Calculated properties

According to r2SCAN meta-GGA, SbGa<sub>3</sub>N<sub>3</sub>As [Cm] has an average Sb-site bond length (4 nearest neighbors) of 2.340 angstrom. According to OFR2, Hf<sub>2</sub>Nb<sub>2</sub>CN<sub>3</sub> [P4mm] has a DOS within ~0.2 eV of E<sub>F</sub> of 0.344 states/eV per atom. According to GFN1-xTB (tight binding), rhombohedral graphite (carbon) (under an applied pressure of 4.5 GPa) has a mean atomic volume of 7.7 A^3/atom. As measured, C (R-3m) at ambient pressure has a volume of 8.74 Å³/atom (diffraction). At the DFT (PBEsol) level, NiPtAu<sub>8</sub> [P4/m] shows a transverse acoustic velocity v<sub>T</sub> in polycrystalline form of 1.322 km s⁻¹ and a Θ<sub>D</sub> (elastic) of 176.8 K.